DFT results

1. Hf2Ru [#123]: N12 DOS near EF (about ±0.4 eV) 0.742 states/eV per atom
2. VNiIrPt [#47]: DFT (r2SCAN) (remark: doubtful) bulk modulus B 268 GPa
3. Co5Al [#38]: DFT-PBEsol magnetic moment 1.1 μB per atom
4. cadmium tin arsenide (CdSnAs2) [#115], ε_biax = +2.4% in the (001) plane: mBEEF V/N 29 Å^3/atom
5. Bi2Te2Se [#71]: DFT-PBEsol (remark: without LO-TO splitting) ω_max(Γ) 134 cm⁻¹; vs observed: Bi2Te2Se (R-3m): highest zone-centre phonon 154.7 cm⁻¹ (4 K, Raman scattering)
6. Zr2SiN [R-3m]: PET-OMAD-S (machine-learned potential) (remark: without LO-TO splitting) ω_max(Γ) 524 cm⁻¹
7. TiCu2 [#191]: DFT (LDA) lowest Γ-point phonon frequency excluding acoustic modes (imaginary reported as negative) 80.23 cm⁻¹
8. BaCa2Al [#123]: vdW-DF-cx DOS near EF (about ±0.2 eV) 1.148 states/eV per atom, average electron speed at the Fermi level 3.153 10⁵ m/s
9. CaScLi2Ga2 [P-3m1], +4.5% biaxial strain in the (0001) plane: DFT (r2SCAN) DOS near EF (about ±0.2 eV) 0.599 states/eV per atom, strain energy per atom 27.84 meV atom⁻¹, average in-plane normal stress (+ tensile, − compressive) 4.352 GPa
10. Al4C2SSe [#82], +5.4% [100]/[001] shear strain: GW (G0W0@r2SCAN) calculated band gap 2.3 eV
11. Au5Ag [P-62m], +1.5% shear strain between [0001] and [11-20]: DFT (r2SCAN) (remark: without LO-TO splitting) ω_max(Γ) 144 cm⁻¹
12. Na2GeN2 [#139], (100) biaxial strain, ε∥ = +1.5%, ε⊥ = 0: DFT-PBEsol (remark: without LO-TO splitting) ω_max(Γ) 940 cm⁻¹
13. CsCa4P2As [#123]: PET-MAD-S 1.6 (machine-learned potential) Voigt–Reuss–Hill shear modulus 10.30 GPa, polycrystalline Young's modulus (Hill) 26.23 GPa, elastic modulus C11 61.30 GPa, elastic modulus C12 12.73 GPa, elastic modulus C13 3.23 GPa, elastic modulus C33 28.24 GPa
14. Zn4S2SeTe [Pm], -0.8% uniaxial strain along [100]: DFT (r2SCAN) lowest Γ-point phonon frequency excluding acoustic modes (imaginary reported as negative) 49.06 cm⁻¹, average high-frequency dielectric constant 6.254, static refractive index n(0) averaged over directions 2.501
15. Sn3Pb5 [P-43m]: PET-MAD-S 1.6 (machine-learned potential) V/N 39 Å^3/atom
16. ordered Hf0.75Zr0.25H2 [#139]: DFT (r2SCAN) density ρ 10.09 g cm⁻³, mean nearest-neighbor separation 2.037 angstrom, unit-cell parameter a 4.913 angstrom, unit cell dimension c 8.652 angstrom, avg. distance from Zr to its 8 NNs 2.073 angstrom, avg. distance from Hf to its 8 NNs 2.037 angstrom
17. Ba2IrZnO6 [Fm-3m], at 6 GPa: PBEsol+SOC (remark: not the ground state) magnetic moment 0.0 μB per atom
18. BeHgZn2Te4 [#82]: DFT-PBEsol (remark: doubtful) static relative permittivity 13
19. TaNi [#123]: DFT-PBEsol bulk modulus B 226 GPa
20. NaAlAsH [#186]: DFT-PBEsol static relative permittivity 11
21. Ba4Ag [Pm-3m]: SevenNet-0 (machine-learned potential) longitudinal wave velocity of the polycrystalline aggregate 2.340 km s⁻¹, transverse wave speed cT in a polycrystalline solid 1.483 km s⁻¹, Debye temperature derived from elastic moduli 127.1 K
22. ordered YSb0.2As0.8 [#71]: DFT (r2SCAN) lowest Γ-point phonon frequency excluding acoustic modes (imaginary reported as negative) 71.89 cm⁻¹
23. IrRh2Al3 [#65]: PET-OMat-S (machine-learned potential) bulk modulus B 201 GPa
24. LaBiO2Te [#107]: MACE-MPA-0+D3(BJ) (machine-learned potential) elastic modulus C44 17.69 GPa, Poisson's ratio (Voigt–Reuss–Hill average) 0.324, longitudinal wave velocity of the polycrystalline aggregate 3.856 km s⁻¹, transverse wave speed cT in a polycrystalline solid 1.970 km s⁻¹, Debye temperature derived from elastic moduli 238.5 K